First-principles data

Experimentally, Fe3N (P6322) has a volume of 10.58 Å³/atom (diffraction). epsilon-Fe3N was studied in PET-OMat-S (machine-learned potential), where its cell volume per atom equals 10 Å3/atom. Al5Ti (space group R-3c) was studied in DFT (PBEsol), where its resistivity ρ at 300 K equals 36 uOhm cm. Within DFT-LDA, C6GeSi3 (space group Cm) is found to have a density of electronic states g(E) within roughly 0.2 eV on either side of the Fermi level of 0.164 states/eV per atom. Within rev-vdW-DF2, Na2GeClBr3 (space group Immm) is found to have a cell volume per atom of 31 Å3/atom. AgGaPd2Sr (space group I-4m2) was studied in HSE06 hybrid DFT, where its density of electronic states g(E) within roughly 0.2 eV on either side of the Fermi level equals 0.295 states/eV per atom. Within HSE06 hybrid DFT, orthorhombic tridymite (SiO2) (space group C2221) is found to have a longest O–neighbour distance in the first coordination sphere of 1.610 angstrom. Within DFT (PBEsol), CdMgTe2 (space group Cm) is found to have a static relative permittivity of 10. ZrTiSi (space group I4/mmm) was studied in r2SCAN meta-GGA (remark: doubtful), where its direction-averaged ωp equals 3.971 eV and its unscreened plasma frequency along c equals 3.866 eV. Within r2SCAN meta-GGA, GeO5Sr3 (space group P-43m) (5 GPa) is found to have a cell volume per atom of 16 Å3/atom. CdMgO2 (space group R3m) (under biaxial strain of +3.6% in the (0001) plane, other dimensions fixed) was studied in r2SCAN meta-GGA, where its average distance from each atom to its closest neighbor equals 2.063 angstrom, its shortest O–neighbor distance in the first coordination shell equals 1.973 angstrom and its longest O–neighbour distance in the first coordination sphere equals 2.246 angstrom. Within optB86b-vdW, Hf2MoIn (space group P4/mmm) is found to have a density of electronic states g(E) within roughly 0.2 eV on either side of the Fermi level of 0.571 states/eV per atom and a mean magnitude of the group velocity on the Fermi surface of 4.216 10⁵ m/s. Within r2SCAN+D3(BJ)-ATM, HfPt2Se6 (space group R-3) (using the HfPt2S6 cell parameters) is found to have a computed lowest direct bandgap of 0.909 eV. Ba2CuIr (space group R3m) (ε_biax = -1.5% in the (0001) plane) was studied in HSE06 hybrid DFT, where its computed E_gap equals 0.0 eV. AuCu (space group P-6m2) was studied in sX-LDA, where its density of electronic states g(E) within roughly 0.2 eV on either side of the Fermi level equals 0.213 states/eV per atom and its mean magnitude of the group velocity on the Fermi surface equals 15.51 10⁵ m/s. Ag2GeHgS4 (space group I-42m) was studied in HSE06 hybrid DFT, where its cell volume per atom equals 23 Å3/atom. Within rev-vdW-DF2, GeI4Li2 (space group C2/m) (using the Li2SnI4 cell parameters) is found to have a computed lowest direct bandgap of 2.446 eV. Within DFT (PBEsol), Ge2Ni2PdTa (space group P4mm) is found to have a density of electronic states g(E) within roughly 0.2 eV on either side of the Fermi level of 0.778 states/eV per atom, a spin polarization P close to the Fermi level of -5.44 %, a G_Hill of 57.96 GPa, a modulus of elasticity (Hill average) of 158.1 GPa, a second-order elastic constant C11 of 235.8 GPa and a second-order elastic constant C12 of 159.4 GPa. Al2GaInSb4 (space group P-4m2) was studied in LAK, where its directionally averaged hole effective mass (harmonic mean) equals 0.119 m₀. La5P4Sb (space group Immm) was studied in OFR2, where its density of electronic states g(E) within roughly 0.2 eV on either side of the Fermi level equals 0.092 states/eV per atom. AlCu2Ir (space group F-43m) was studied in MACE-MPA-0 (machine-learned potential) (remark: without LO-TO splitting), where its highest optical phonon frequency at Γ equals 285 cm⁻¹. Within r2SCAN meta-GGA, AuTa (space group P4/mmm) is found to have a cell volume per atom of 17 Å3/atom. Within DFT (PBEsol), Heusler TiCo2Al (space group Fm-3m) is found to have a cell volume per atom of 12 Å3/atom. ScTa2Ga4 (space group I4/mmm) was studied in optB88-vdW, where its density of electronic states g(E) within roughly 0.2 eV on either side of the Fermi level equals 0.406 states/eV per atom. Within MACE-MPA-0 (machine-learned potential), Ni2P2Zr (space group I4/mmm) is found to have a heat of formation of -0.9 eV/atom.